Simulation summary

Zr6Sc2Mg2C3N7 (space group No. 47) by r²SCAN -> shear elastic modulus 163 GPa, Young's modulus (Y) 391 GPa
Re5In3Rb2O20 (space group No. 15) by r²SCAN -> shear elastic modulus 7 GPa, Young's modulus (Y) 18 GPa
AuTlS2 (space group No. 90) by r²SCAN -> shear elastic modulus 11 GPa, Young's modulus (Y) 30 GPa
CeMgZr3N6 (space group Cmc21) by r²SCAN -> shear elastic modulus 107 GPa, Young's modulus (Y) 272 GPa
TcMoTi (space group No. 65) by r²SCAN -> shear elastic modulus 96 GPa, Young's modulus (Y) 253 GPa
RuTe7S4O28 (space group No. 1) by r²SCAN+rVV10 -> shear elastic modulus 22 GPa, Young's modulus (Y) 54 GPa
Sc5YN6 (space group No. 12) by r²SCAN -> shear elastic modulus 156 GPa, Young's modulus (Y) 373 GPa
barium cerate (BaCeO3) (space group No. 74) by r²SCAN -> shear elastic modulus 49 GPa, Young's modulus (Y) 129 GPa
B2AsP (space group No. 29) by r²SCAN+rVV10 -> shear elastic modulus 156 GPa, Young's modulus (Y) 352 GPa
Os2Sc3Si3 (space group No. 63) by r²SCAN -> shear elastic modulus 86 GPa, Young's modulus (Y) 215 GPa
CrB-type zirconium cobalt by r²SCAN+rVV10 -> shear elastic modulus 42 GPa, Young's modulus (Y) 115 GPa; vs experiment: ZrCo (Pm-3m): shear modulus = 49.2 GPa (polycrystal, 296 K, ultrasonic), Young's modulus = 132 GPa (polycrystal, 296 K, ultrasonic)
Sc6MgC2O6 (space group No. 69) by r²SCAN -> shear elastic modulus 113 GPa, Young's modulus (Y) 275 GPa
cubic antiperovskite SnBa3O by r²SCAN+rVV10 -> shear elastic modulus 29 GPa, Young's modulus (Y) 71 GPa
Ti2Ba4Rb2O9 (space group No. 87) by r²SCAN -> shear elastic modulus 27 GPa, Young's modulus (Y) 70 GPa
Ga2ScLu3Sr9O18 (space group No. 165) by r²SCAN -> shear elastic modulus 65 GPa, Young's modulus (Y) 164 GPa
KY4Ge5 (space group Cmcm) by r²SCAN -> shear elastic modulus 37 GPa, Young's modulus (Y) 90 GPa
PdCs2Si5Se4S8 (space group No. 140) by r²SCAN -> shear elastic modulus 4 GPa, Young's modulus (Y) 11 GPa
Ni(OH)2 (space group P-3m1) by r²SCAN+U+rVV10 -> shear elastic modulus 46 GPa, Young's modulus (Y) 115 GPa
Zn8Pd24RhLa6Sr6 (space group No. 221) by r²SCAN -> shear elastic modulus 35 GPa, Young's modulus (Y) 93 GPa
CuRuMn2 (space group No. 123) by r²SCAN -> shear elastic modulus 67 GPa, Young's modulus (Y) 175 GPa
Ta2Mg5Li4O12 (space group No. 5) by r²SCAN -> shear elastic modulus 89 GPa, Young's modulus (Y) 217 GPa
barium germanate (BaGeO3) (space group No. 4) by r²SCAN -> shear elastic modulus 26 GPa, Young's modulus (Y) 67 GPa
Cu7Se4 (space group No. 164) by r²SCAN -> shear elastic modulus 10 GPa, Young's modulus (Y) 27 GPa
NaY2S3 (space group P63/mmc) by r²SCAN -> shear elastic modulus 31 GPa, Young's modulus (Y) 79 GPa